{"compound": "T-TaYO₄", "method": "GGA-PBEsol", "E_form [eV atom⁻¹]": -3.35, "expt.": "TaYO4 (M' monoclinic, P2/c): formation enthalpy = -2067 kJ/mol (powder, 298 K, oxide melt solution calorimetry with literature oxide enthalpies)"}
{"compound": "CoTaTi", "space_group": "No. 69", "method": "MGGAC", "electronic DOS in a window of about ±0.4 eV centered on the Fermi energy [states/eV per atom]": 1.103}
{"compound": "AlFe₃SiGe", "space_group": "No. 123", "system": "superlattice with a 1 + 1 repeat", "method": "PET-OMat-S (machine-learned potential)", "elastic constant C44 [GPa]": 91.67, "Hill-averaged Poisson ratio": 0.280, "longitudinal sound speed in the polycrystalline material [km s⁻¹]": 6.781, "transverse acoustic velocity v_T in polycrystalline form [km s⁻¹]": 3.750, "Debye temperature (elastic) [K]": 553.4}
{"compound": "Rh₂Ca₂SiGeN₂", "space_group": "No. 99", "system": "superlattice with a 1 + 1 repeat", "method": "TPSS", "electronic DOS in a window of about ±0.4 eV centered on the Fermi energy [states/eV per atom]": 0.207}
{"compound": "ScRbS₂", "space_group": "No. 160", "method": "GGA-PBEsol", "E_form [eV atom⁻¹]": -1.77}
{"compound": "Ga₂Se₂S", "space_group": "No. 109", "method": "SevenNet-0 (machine-learned potential)", "E_form [eV atom⁻¹]": -0.60}
{"compound": "Ti₂CdZnO₆", "space_group": "No. 146", "system": "superlattice with a 1 + 1 repeat", "method": "HSE", "E_form [eV atom⁻¹]": -2.45}
{"compound": "W₃Mo₃Nb₂Ta₄", "space_group": "No. 166", "system": "superlattice with a 1 + 1 repeat", "method": "r2SCAN+SOC", "remark": "doubtful: it includes the strain energy of another functional's geometry", "E_form [eV atom⁻¹]": 0.03}
{"compound": "AsTe", "space_group": "Fm-3m", "method": "r²SCAN", "remark": "doubtful: it includes the strain energy of another functional's geometry", "E_form [eV atom⁻¹]": 0.15}
{"compound": "Zr2SnPt", "space_group": "Amm2", "system": "3 + 3 superlattice", "method": "HSE12s", "remark": "doubtful: the k-mesh, or the interpolation on it, may be too coarse", "electronic DOS in a window of about ±0.4 eV centered on the Fermi energy [states/eV per atom]": 0.498}
{"compound": "TiCu2Al", "space_group": "P4/mmm", "method": "GGA-PBEsol", "E_form [eV atom⁻¹]": -0.20}
{"compound": "In₂Ca₂S₅", "system": "free-standing 2D crystal, 180°-twisted bilayer, S-on-S stacking", "method": "r2SCAN+D3(BJ)", "calculated energy gap [eV]": 1.26}
{"compound": "Cr2Mn3In", "space_group": "P4/mmm", "method": "MACE-MPA-0 (machine-learned potential)", "average volume per atom [Å³ per atom]": 13.4}
{"compound": "FeMnNi₂", "space_group": "No. 51", "system": "superlattice with a 2 + 2 repeat", "method": "PET-OMat-S (machine-learned potential)", "remark": "not the ground state; doubtful: it relaxed to a cell whose proportions differ from the given one's by over 8%", "polycrystalline shear modulus in the Voigt-Reuss-Hill approximation [GPa]": 60.57, "Hill Young's modulus E_H [GPa]": 156.3, "Hill-averaged Poisson ratio": 0.290, "longitudinal sound speed in the polycrystalline material [km s⁻¹]": 5.026, "transverse acoustic velocity v_T in polycrystalline form [km s⁻¹]": 2.733, "Debye temperature (elastic) [K]": 400.1}
{"compound": "Au6CuPdIn2", "space_group": "P3m1", "system": "1 + 1 superlattice", "method": "PET-OMat-S (machine-learned potential)", "average volume per atom [Å³ per atom]": 20.1}
{"compound": "Ga₂Mn₂Se₅", "system": "free-standing 2D crystal, 2L, parallel, top-layer Se over bottom-layer Ga", "method": "HSE", "remark": "doubtful", "calculated energy gap [eV]": 0.48}
{"compound": "Pt₂NiCoRu₂V₂", "space_group": "No. 47", "system": "superlattice with a 2 + 2 repeat", "method": "r²SCAN", "average volume per atom [Å³ per atom]": 12.9}
{"compound": "TaNi3AlGa", "space_group": "Pmmm", "system": "1 + 1 superlattice", "method": "r²SCAN", "E_form [eV atom⁻¹]": -0.43}
{"compound": "Zn2SeS", "space_group": "P-4m2", "system": "3 + 3 superlattice", "method": "DFT-LDA", "CBM effective mass [mₑ]": 0.11}
{"compound": "MnCo2Al4", "space_group": "P4/mmm", "method": "PET-OMat-S (machine-learned potential)", "remark": "not the ground state", "compression modulus [GPa]": 140}
{"compound": "W₄BC", "space_group": "No. 13", "system": "superlattice with a 1 + 1 repeat", "method": "PET-MAD-S 1.6 (machine-learned potential)", "average volume per atom [Å³ per atom]": 12.7}
{"compound": "SnTi₂C MAX phase", "method": "PET-OMat-S (machine-learned potential)", "E_form [eV atom⁻¹]": -0.76}
{"compound": "FeCu₃Se₄", "space_group": "No. 215", "method": "GGA-PBEsol", "polycrystalline shear modulus in the Voigt-Reuss-Hill approximation [GPa]": 17.70, "Hill Young's modulus E_H [GPa]": 45.61, "elastic constant C11 [GPa]": 63.24, "elastic constant C12 [GPa]": 22.31, "elastic constant C44 [GPa]": 16.06, "Hill-averaged Poisson ratio": 0.289}
{"compound": "AuCuMg₄Sr₂", "space_group": "No. 12", "system": "superlattice with a 2 + 2 repeat", "method": "DFT-LDA", "remark": "doubtful: it includes the strain energy of another functional's geometry", "E_form [eV atom⁻¹]": -0.28}